Simulation summary

PBE run on Pb3ZrTi2O9 (Cmm2), at 7.5 GPa (remark: without LO-TO splitting) finished: top optical phonon = 784 cm⁻¹
Stillinger-Weber (force field) run on Hg8S3Se3Te2 (P3m1) (remark: without LO-TO splitting) finished: top optical phonon = 333 cm⁻¹
PBE run on Na4 O4 Pt1 (I4/m, #87) (remark: without LO-TO splitting) finished: top optical phonon = 610 cm⁻¹
PBEsol run on cubic rubidium trifluorocadmate (Pm-3m, #221) (remark: without LO-TO splitting) finished: top optical phonon = 418 cm⁻¹
LDA+U run on Cs1 Li1 Mo1 Se4 (F-43m, #216) (remark: without LO-TO splitting) finished: top optical phonon = 393 cm⁻¹
PBEsol run on As2 Hg1 O6 (P-31m, #162), +0.75% (0001) biaxial strain (remark: without LO-TO splitting) finished: top optical phonon = 699 cm⁻¹
EAM (force field) run on B2 MgAg, ε_[110] = -1.5%, uniaxial (remark: without LO-TO splitting) finished: top optical phonon = 245 cm⁻¹
PBE run on Al1 Nb1 O6 Pb2 (P4/mmm, #123) (remark: without LO-TO splitting) finished: top optical phonon = 682 cm⁻¹
PET-OMat-S (machine-learned potential) run on B20 ruthenium monosilicide, +3% axial strain along [111] at fixed cross-section (remark: without LO-TO splitting) finished: top optical phonon = 425 cm⁻¹
PBE+D3(BJ) run on AlCu2InO4 (P-3m1), -1.6% biaxial strain in the (0001) plane (remark: without LO-TO splitting) finished: top optical phonon = 748 cm⁻¹
PBE run on CoFeN2 (P-4m2) (remark: without LO-TO splitting) finished: top optical phonon = 655 cm⁻¹
PBEsol run on hexagonal lanthanum sesquioxide (P-3m1, #164) (remark: without LO-TO splitting) finished: top optical phonon = 439 cm⁻¹ [experiment: highest zone-centre phonon = 408 cm⁻¹ (single crystal, Raman spectroscopy)]
SevenNet-l3i5 (machine-learned potential) run on Ru3Rh2 (C2/m) (remark: without LO-TO splitting) finished: top optical phonon = 247 cm⁻¹
PET-MAD-S 1.6 (machine-learned potential) run on La2Ir2Ga3Sb3 (Cm) (remark: without LO-TO splitting) finished: top optical phonon = 235 cm⁻¹
MACE-MPA-0 (machine-learned potential) run on Eu1 O6 Sr1 Ti2 (I-42m, #121) (remark: without LO-TO splitting) finished: top optical phonon = 753 cm⁻¹
GFN1-xTB (tight binding) run on Ag1 Br4 Cu3 (P-43m, #215) (remark: without LO-TO splitting) finished: top optical phonon = 180 cm⁻¹
PBEsol run on Ge1 Si2 (Imm2, #44), (001) biaxial strain, ε_∥ = +1.6%, ε_⊥ = 0 (remark: without LO-TO splitting) finished: top optical phonon = 461 cm⁻¹
LDA run on CuAu-I ordered InGaAs2 (P-4m2) (remark: without LO-TO splitting) finished: top optical phonon = 247 cm⁻¹
PET-OMat-S (machine-learned potential) run on strontium tin oxide (SrSnO3) (Imma, #74), -1.5% (001) biaxial strain (remark: without LO-TO splitting) finished: top optical phonon = 719 cm⁻¹
PBE run on rock-salt strontium monosulfide (Fm-3m, #225) (remark: without LO-TO splitting) finished: top optical phonon = 174 cm⁻¹ [experiment: zone-centre TO phonon = 194 cm⁻¹ (NaCl type)]
optB88-vdW run on Pt1 Se2 Te2 W1 (P2/m, #10) (remark: without LO-TO splitting) finished: top optical phonon = 208 cm⁻¹
PBEsol run on lead monoselenide (PbSe), freestanding sheet (remark: without LO-TO splitting) finished: top optical phonon = 202 cm⁻¹
PBE+D3(BJ) run on 1T-SnSe2 (P-3m1), -0.5% biaxial strain in the (0001) plane (remark: without LO-TO splitting) finished: top optical phonon = 243 cm⁻¹
MACE-MPA-0 (machine-learned potential) run on Ru3 Sb1 (Pmmn, #59) (remark: without LO-TO splitting) finished: top optical phonon = 173 cm⁻¹
LDA run on titanium monosilicide (TiSi) (Cmmm, #65), ε_[001] = -0.8%, uniaxial (remark: without LO-TO splitting) finished: top optical phonon = 380 cm⁻¹
PBEsol run on Mo1 N2 W1 (Pmm2, #25), +1.5% axial strain along [010] at fixed cross-section (remark: without LO-TO splitting) finished: top optical phonon = 576 cm⁻¹
EAM (force field) run on FePt2Ni9 (Cmmm) (remark: without LO-TO splitting) finished: top optical phonon = 305 cm⁻¹
revPBE+D3(BJ) run on CsKCl2 (Cmcm) (remark: without LO-TO splitting) finished: top optical phonon = 185 cm⁻¹
GFN1-xTB (tight binding) run on In2PAs (P3m1) (remark: without LO-TO splitting) finished: top optical phonon = 342 cm⁻¹
MEAM (force field) run on Co1 Fe1 Ni6 (R-3m, #166) (remark: without LO-TO splitting) finished: top optical phonon = 302 cm⁻¹
PET-OMAD-S (machine-learned potential) run on Hf1 N3 Ti1 V1 (P3m1, #156) (remark: without LO-TO splitting) finished: top optical phonon = 602 cm⁻¹
Stillinger-Weber (force field) run on wurtzite zinc monoselenide, -1.2% (10-10) biaxial strain (remark: without LO-TO splitting) finished: top optical phonon = 342 cm⁻¹ [experiment: unstrained ZnSe (zincblende, F-43m): highest zone-centre phonon = 207 cm⁻¹ (Raman scattering)]